| compound | symmetry | system | theory | remark | result | expt. |
|---|---|---|---|---|---|---|
| RhSc3S6 | R-3 | - | r2SCAN | - | calculated band gap 0.89 eV | - |
| B4N2AsP | Pm | at 4.5 GPa | HSE12s | - | volume 8.7 Å³/atom | - |
| SrVP2O8 | C2/m | - | PET-OMat-S (machine-learned potential) | without LO-TO splitting | highest zone-center phonon frequency 1133 cm-1 | - |
| Pt4Cu | I4/m | +1.6% biaxial strain in the (001) plane | r2SCAN-L | - | volume 15.1 Å³/atom | - |
| orthorhombic antimony triselenide | - | +2% uniaxial strain along [001] | MACE-MPA-0+D3(BJ) (machine-learned potential) | - | volume 27.6 Å³/atom | unstrained Sb2Se3 (Pnma): volume 27.09 Å³/atom (diffraction) |
| Al2GaN3 | Cmc21 | - | LDA | - | formation energy -1.37 eV/atom | - |
| Sc2Si2Se7 | C2/m | - | HSE06 | - | calculated band gap 1.15 eV | - |
| SnPb4Ge5 | R3m | - | r2SCAN | - | volume 31.3 Å³/atom | - |
| Zn3Ni3Pt3Zr2Hf | Imm2 | - | HSE12s | doubtful: the cell and its end members may not have kept one structure | energy of mixing from HfPtNiZn and ZrPtNiZn in the F-43m structure 0.069 meV/atom | - |
| Pt2ZrSe6 | P-3m1 | - | r2SCAN+D3(BJ)-ATM | - | formation energy -0.83 eV/atom | - |
| GaPSe4 | P-42c | - | PBEsol+D3(BJ) | doubtful: it relaxed to a cell whose proportions differ from the given one's by over 8% | hole mass (harmonic mean over directions) 0.584 m_e | - |
| Be2Zn4S2TeSe3 | C2 | - | SevenNet-l3i5+D3(BJ) (machine-learned potential) | - | formation energy -0.69 eV/atom | - |
| RhCa2 | I4/mcm | - | PET-OMat-S (machine-learned potential) | - | shear modulus (Hill average) 19.29 GPa; Young's modulus (Hill average) 50.35 GPa; elastic constant C11 73.34 GPa; elastic constant C12 35.95 GPa; elastic constant C13 21.65 GPa; elastic constant C33 82.06 GPa | - |
| Be2BaP2 | I4/mmm | - | PBEsol | without LO-TO splitting | highest zone-center phonon frequency 568 cm-1 | - |
| Al2CaTe2Se2 | Pnc2 | - | r2SCAN | doubtful | hole mass (harmonic mean over directions) 0.752 m_e | - |
| wurtzite aluminum antimonide | P63mc | +1.5% biaxial strain in the (0001) plane, other dimensions held | r2SCAN | - | energy relative to the unstrained cell 5.648 meV/atom; mean in-plane stress, positive in tension 1.967 GPa | - |
| InRhZr4 | P4/mmm | - | vdW-DF2 | - | density of states within about 0.2 eV of the Fermi level 0.799 states/eV per atom | - |
| NbP2 | C2/m | - | PBEsol | - | lowest optical phonon at the zone centre (negative if imaginary) 165.5 cm⁻¹ | - |
| MnRuAl | P4/nmm | - | LDA | - | formation energy -0.30 eV/atom | - |
| TaHfF6 | Fm-3m | - | LDA | doubtful: a missing or small moment may come from starting with too little spin, or none | lowest optical phonon at the zone centre (negative if imaginary) 90.49 cm⁻¹ | - |
| BiK2LiF6 | R-3 | - | WC | without LO-TO splitting | highest zone-center phonon frequency 455 cm-1 | - |
| YLa3O4Br2I2 | I4mm | - | HSE06+D3(BJ) | - | volume 22.1 Å³/atom | - |
| D022 VAl3 | I4/mmm | +6.75% shear strain between [100] and [001] | PET-OMat-S (machine-learned potential) | - | energy relative to the unstrained cell 20.16 meV/atom; shear stress 6.567 GPa | - |
| GaAl4Ni | P4/mmm | - | LDA | - | lowest optical phonon at the zone centre (negative if imaginary) 148.0 cm⁻¹ | - |